Calculated properties

| Crystal | Symmetry | System | Theory | Result | observed |
|---|---|---|---|---|---|
| (100)-oriented Zr8N5 surface | P-4m2 | - | r2SCAN | adsorption energy of F by r2SCAN -2.83 eV | - |
| Hf2AuC | P4/nmm | - | r2SCAN | bulk modulus 183 GPa | - |
| Ti2MoReRh2C3 | R3m | - | r2SCAN | shear modulus 138 GPa; Young's modulus 355 GPa | - |
| TlCu2Se2 | I4/mmm | - | r2SCAN | density 7.64 g/cm³; cohesive energy 3.30 eV/atom; states at Fermi level 0.441 per eV per atom | - |
| (001)-oriented Co5Ge surface | P4/mmm | - | r2SCAN | surface energy 1.8 J/m2 | - |
| NaZr6Ta3Nb6N12S6 | P-62m | - | r2SCAN | density 7.08 g/cm³; energy above competing phases 118 meV/atom; cohesive energy 6.57 eV/atom; states at Fermi level 0.34 per eV per atom | - |
| NaCu4Cd2Ga5 | P4/mbm | - | r2SCAN | density 7.31 g/cm³; energy above competing phases 99 meV/atom; cohesive energy 2.78 eV/atom; states at Fermi level 0.26 per eV per atom | - |
| Mg2SnSe4 | Cmmm | - | r2SCAN+rVV10 | energy of formation -1.0 eV/atom | - |
| BaHg2S3 | C2 | - | r2SCAN+rVV10 | bulk modulus 21 GPa | - |
| (110)-oriented ThTaN3 surface | Pm-3m | - | r2SCAN | ionization energy 5.2 eV | - |
| CsHf12Ga3C6Bi6 | P-62m | - | r2SCAN+rVV10 | volume 22 Å³/atom | - |
| cubic Co3O4 | - | ion: O, by: vacancy, directions: 1 | HSE06 (on a learned potential's structures, which DFT didn't relax again where its forces were small, with any size correction from that potential's own relaxations, and in HSE06's lattice) | migration barrier for O by vacancies along the easiest path, by HSE06 1.52 eV | - |
| alpha-Al4SiC4 | - | - | r2SCAN | theoretical least direct gap 2.14 eV | smallest direct gap 3.2 eV (hexagonal wurtzite-type Al4SiC4, phase modulated spectroscopic ellipsometry) |
| GeSiO4 | C2/c | compare: mixture | PBEsol | volume in PBEsol 12.28 Å³ per atom; formation energy in PBEsol -2.223 eV per atom | - |
| (0001)-oriented HfPd3 surface | P63/mmc | - | r2SCAN | work function 4.7 eV | - |
| NbPdAs8 | P-31c | - | r2SCAN+rVV10 | bulk modulus 105 GPa | - |